DFT results

Crystal & Symmetry & System & Functional & Remark & Result & expt. \\
\hline
SiGe & P3m1 & neutral Si vacancy (site 3 of 4), 32-atom cell, Ge-rich & MS2 & doubtful: it includes the strain energy of another functional's geometry & defect formation enthalpy ΔH$_f$ 3.13 eV & - \\
Cd2SnS3 & P-3m1 & neutral Ar interstitial, 24-atom cell, from the pure elements & r²SCAN & - & defect formation enthalpy ΔH$_f$ 3.72 eV & - \\
In$_2$NP(11$\bar{2}$0) surface & P3m1, No. 156 & 3.9 Å thick film & WC & - & E$_{vac}$ − E$_{VBM}$ 5.28 eV & - \\
2H-GaS & - & - & PBE+D3(BJ) & - & a 3.587 Å; lattice parameter c 15.42 Å; calculated density 3.936 g/cm3; average distance from each atom to its closest neighbor 2.340 Å; mean interlayer distance 7.708 Å & a = 3.59, c = 15.44 Å (α, hexagonal), density = 3.75 g/cm³ (hexagonal) \\
BaMg2 & P63/mmc & (10-10) surface, 16.8 Å film & AM05 & - & DOS within ~0.2 eV of E$_F$ 0.803 states/eV per atom & - \\
ordered Sn$_{0.25}$Si$_{0.75}$C & P$\bar{4}$3m, No. 215 & - & MACE-MPA-0+D3(BJ) (machine-learned potential) & - & incompressibility 184 GPa & - \\
Pd$_2$InAs & Pmn2$_1$, No. 31 & - & r²SCAN & doubtful: it includes the strain energy of another functional's geometry & ΔH$_f$ -0.46 eV per atom & - \\
Pb$_4$SnSe$_5$ & I4/mmm, No. 139 & - & vdW-DF-cx & doubtful: it includes the strain energy of another functional's geometry & ΔH$_f$ -0.59 eV per atom & - \\
ferroelectric LiNbO$_3$ & R3c, No. 161 & - & PET-OMat-S (machine-learned potential) & - & stiffness matrix element C44 44.91 GPa; Hill-averaged Poisson ratio 0.281; longitudinal wave speed c$_L$ in a polycrystal 6.303 km/s; v$_t$ (polycrystal) 3.478 km/s; Debye temperature from elastic wave velocities 518.1 K & C44 = 60 GPa (single crystal), Poisson's ratio = 0.25, longitudinal speed of sound = 6.6 km/s (single crystal), transverse speed of sound = 3.57 km/s, Debye temperature = 503 K \\
TiCrO$_4$(010) surface & Cmmm, No. 65 & 6.5 Å thick film & WC & - & magnetic moment 0.33 Bohr magnetons per atom & - \\
ordered Cd$_{0.5}$Hg$_{0.5}$S$_{0.5}$Te$_{0.5}$(11$\bar{2}$0) surface & R3m, No. 160 & 8.7 Å thick film & DFT-LDA & - & E$_{vac}$ − E$_{VBM}$ 5.59 eV & - \\
SiCO$_4$(110) surface & C222$_1$, No. 20 & 13.5 Å thick film & HSE & - & computed E$_g$ (direct) 5.082 eV & - \\
BaHfCCl & R3m & (11-20) surface, 7.1 Å film & GGA-PBEsol & - & E$_{vac}$ − E$_{VBM}$ 1.83 eV & - \\
vacancy-ordered double perovskite Cs2PtBr6 & Fm-3m & (110) surface, 11.3 Å film & GGA-PBEsol & - & computed band gap 1.28 eV & bulk Cs2PtBr6 (Fm-3m): optical gap = 1.88 eV (powder) \\
NbGa$_3$ & Fmmm, No. 69 & - & MACE-MPA-0 (machine-learned potential) & - & volume 15.8 Å^3/atom & NbGa3 (I4/mmm): volume = 15.69 Å³/atom (diffraction) \\
PdAu & P$\bar{6}$m2, No. 187 & - & GGA-PBE & doubtful: it includes the strain energy of another functional's geometry & ΔH$_f$ -0.02 eV per atom & - \\
K$_2$TeO$_3$ & P$\bar{3}$, No. 147 & - & GGA-PBEsol & - & direction-averaged optical dielectric constant 2.910; isotropically averaged refractive index n(λ → ∞) 1.706; birefringence Δn (n$_e$ − n$_o$) -0.065 & - \\
Na$_3$AlGeSe(010) surface & Ima2, No. 46 & 13.8 Å thick film & RPBE+D3 & - & computed band gap 0.56 eV & - \\
Rb$_2$SbCl$_6$ & - & (111) thin film, ~12 Å thick, outermost Rb replaced by K & WC & - & DOS within ~0.2 eV of E$_F$ 0.372 states/eV per atom & - \\
SrZrNb$_2$O$_8$ & C2, No. 5 & neutral Zr self-interstitial, periodic cell with 24 atoms & GGA-PBE & - & net spin magnetic moment per cell 2 μB & - \\
CeIr2Si2 & I4/mmm & (100) surface, 8.1 Å film & GGA-PBEsol & - & γ$_{surf}$ 2.14 J/m² & - \\
Sb2SeSI2 & Pmn21 & - & r²SCAN & - & hole effective mass (harmonic mean over directions) 0.745 m_0 & - \\
ordered Mg$_{0.4}$Zn$_{0.6}$O(100) surface & C2/m, No. 12 & 10.2 Å thick film & MACE-MPA-0+D3(BJ) (machine-learned potential) & - & γ$_{surf}$ 1.38 J/m² & - \\
ordered HfS$_{0.5}$SeTe$_{0.5}$ & Pm, No. 6 & - & PBE+D3(BJ) & - & ΔH$_f$ -1.28 eV per atom & - \\
TiSiO$_4$ & Pmn2$_1$, No. 31 & As substitutional on O (next to 1 Si and 2 Ti), 12.5% As doping & PBE+D2 & - & net spin magnetic moment per cell 1 μB; highest spin magnetic moment among all atomic sites 0.263 μB & - \\
tetragonal SiS2 & I-42d & (110) surface, 13.3 Å film & r²SCAN & - & E$_{vac}$ − E$_{VBM}$ 7.03 eV & - \\
ordered Na$_2$Mo$_{0.5}$W$_{0.5}$O$_4$ & F$\bar{4}$3m, No. 216 & - & r²SCAN & - & direction-averaged optical dielectric constant 2.770; isotropically averaged refractive index n(λ → ∞) 1.664; birefringence Δn (n$_e$ − n$_o$) 0.000 & - \\
In$_3$Cu$_5$O$_4$ & P2, No. 3 & neutral vacancy on the In sublattice (3-fold site), periodic cell with 24 atoms & GGA-PBE & - & mean radial displacement of the defect's first coordination shell (positive outward) -0.031 Å; maximum host-atom displacement 1.439 Å & - \\
ordered GaP$_{0.5}$As$_{0.25}$Sb$_{0.25}$(010) surface & Cm, No. 8 & 4.0 Å thick film & GGA-PBEsol & - & γ$_{surf}$ 0.55 J/m² & - \\
NaCl-type AgCl & - & - & PET-MAD-S 1.6+D3(BJ) (machine-learned potential) & - & ΔH$_f$ -0.66 eV per atom & formation enthalpy = -127 kJ/mol, or -0.6581 eV/atom (cubic, 298 K) \\
BaSrO4 & Pmn21 & (100) surface, 5.1 Å film & GGA-PBEsol & - & computed E$_g$ (direct) 2.450 eV & - \\
GdNiSi & P4/nmm, No. 129 & - & PET-OMat-S (machine-learned potential) & - & arithmetic mean of the Voigt and Reuss shear moduli 45.43 GPa; E$_{VRH}$ 116.0 GPa; stiffness matrix element C11 155.3 GPa; stiffness matrix element C12 29.33 GPa; stiffness matrix element C13 72.20 GPa; stiffness matrix element C33 121.8 GPa & - \\